First-principles data

| compound | symmetry | functional | remark | result | experimental value |
|---|---|---|---|---|---|
| AgHF2 | I4/mcm, tetragonal | HSE06 | - | computed minimum vertical gap between the valence and conduction bands 3.64 eV; computed energy gap including spin-orbit interaction 3.34 eV | - |
| MgAl2As2Te | Cmc21, orthorhombic | HSE06 | - | computed minimum vertical gap between the valence and conduction bands 2.70 eV | - |
| SrAg2SiSe4 | I222, orthorhombic | HSE06 | - | computed minimum vertical gap between the valence and conduction bands 1.34 eV | - |
| Cs2Cd2O3 | C2/m, monoclinic | r2SCANh | - | computed minimum vertical gap between the valence and conduction bands 2.14 eV; calculated density 5.81 g/cm3; energy relative to competing phases 2 meV/atom | - |
| K2TaNbO6 | Amm2, orthorhombic | HSE06 | - | computed minimum vertical gap between the valence and conduction bands 3.72 eV; computed energy gap including spin-orbit interaction 3.44 eV | KTa0.5Nb0.5O3 (alloy): band gap = 3.6 eV |
| Th3AsN3 | R-3, rhombohedral | HSE06 | - | computed minimum vertical gap between the valence and conduction bands 1.09 eV; computed energy gap including spin-orbit interaction 1.00 eV | - |
| BaZrO3 | I4/mcm | HSE06 | - | computed minimum vertical gap between the valence and conduction bands 4.70 eV; computed energy gap including spin-orbit interaction 4.67 eV | BaZrO3 (cubic perovskite, Pm-3m): smallest direct gap = 4.89 eV (UV-visible transmittance), band gap = 5.3 eV |
| CsBa2AgHg2Te2Se2F2 | Cm | HSE06 | - | computed minimum vertical gap between the valence and conduction bands 2.05 eV | - |
| NiMnF8 | C2/m, monoclinic | HSE06 | - | computed minimum vertical gap between the valence and conduction bands 1.04 eV | - |
| Al(NH2)F2 | Cc, monoclinic | vdW-DF3-opt2 | - | computed minimum vertical gap between the valence and conduction bands 5.22 eV | - |
| Sr4(CN2)N2 | Pnma, orthorhombic | HSE06 | - | computed minimum vertical gap between the valence and conduction bands 2.32 eV; computed energy gap including spin-orbit interaction 2.16 eV | - |
| NaSr2SbTe | P4/nmm, tetragonal | HSE06 | - | computed minimum vertical gap between the valence and conduction bands 1.29 eV; computed energy gap including spin-orbit interaction 1.07 eV | - |
| Sr3LaSbTe3 | P4/mmm, tetragonal | HSE06 | - | computed minimum vertical gap between the valence and conduction bands 0.65 eV; computed energy gap including spin-orbit interaction 0.43 eV | - |
| IrSbTe | P213, cubic | HSE06 | - | computed minimum vertical gap between the valence and conduction bands 1.60 eV; computed energy gap including spin-orbit interaction 1.19 eV | - |
| LiIn4Al3As6Te2 | P-4, tetragonal | HSE06 | - | computed minimum vertical gap between the valence and conduction bands 1.51 eV; computed energy gap including spin-orbit interaction 1.34 eV | - |
| Ge3TeSe2 | P3m1 | HSE06 | - | computed minimum vertical gap between the valence and conduction bands 0.82 eV | - |
| Ga3SbAs2 | Cmc21 | HSE06 | - | computed minimum vertical gap between the valence and conduction bands 0.52 eV; computed energy gap including spin-orbit interaction 0.45 eV | - |
| Mg2GeO4 | Fd-3m | r2SCAN | - | computed minimum vertical gap between the valence and conduction bands 4.13 eV | Mg2GeO4 (spinel, Fd-3m): optical gap = 5.1 eV (film, spectroscopic ellipsometry) |
| RbAlCl4 | Pnma, orthorhombic | HSE06 | - | computed minimum vertical gap between the valence and conduction bands 6.86 eV | - |
| CaNiMnO4 | Pmc21 | r2SCAN+U | - | computed minimum vertical gap between the valence and conduction bands 1.49 eV | - |
| Er3Sb5O12 | I-43m, cubic | HSE06 | 4f levels left out | computed minimum vertical gap between the valence and conduction bands 4.24 eV | - |
| CdAl4As2Se4 | C222, orthorhombic | HSE06 | - | computed minimum vertical gap between the valence and conduction bands 2.41 eV | - |
| Lu2O2Se | P63/mmc, hexagonal | HSE06 | - | computed minimum vertical gap between the valence and conduction bands 3.01 eV; computed energy gap including spin-orbit interaction 2.83 eV | - |
| NaScSe2 | R-3m, rhombohedral | HSE06 | - | computed minimum vertical gap between the valence and conduction bands 3.05 eV; computed energy gap including spin-orbit interaction 2.05 eV | - |
| Nd2Ge2O7 | Fd-3m, cubic | HSE06 | 4f levels left out | computed minimum vertical gap between the valence and conduction bands 4.62 eV; computed energy gap including spin-orbit interaction 4.41 eV | - |
| KSn2I4Br | P21/c, monoclinic | HSE06 | - | computed minimum vertical gap between the valence and conduction bands 2.95 eV | - |
| Cs2LiGaAs2 | Pmma, orthorhombic | HSE06+D3 | - | computed minimum vertical gap between the valence and conduction bands 0.59 eV; computed energy gap including spin-orbit interaction 0.30 eV; calculated density 4.58 g/cm3; energy relative to competing phases 133 meV/atom | - |
| BaSc2Se4 | Pnma, orthorhombic | HSE06 | - | computed minimum vertical gap between the valence and conduction bands 1.75 eV; computed energy gap including spin-orbit interaction 1.64 eV | - |
| Al4SiCN4 | R3m | HSEsol | - | computed minimum vertical gap between the valence and conduction bands 4.92 eV; calculated density 3.31 g/cm3; energy relative to competing phases 23 meV/atom | - |
| CaAgAsS3 | P213, cubic | HSE06 | - | computed minimum vertical gap between the valence and conduction bands 3.74 eV | - |
| ZnPdF6 | R-3, rhombohedral | HSE06 | - | computed minimum vertical gap between the valence and conduction bands 3.92 eV; computed energy gap including spin-orbit interaction 3.93 eV | - |
| diopside-type CaMgGe2O6 | - | HSE06 | - | computed minimum vertical gap between the valence and conduction bands 5.29 eV | - |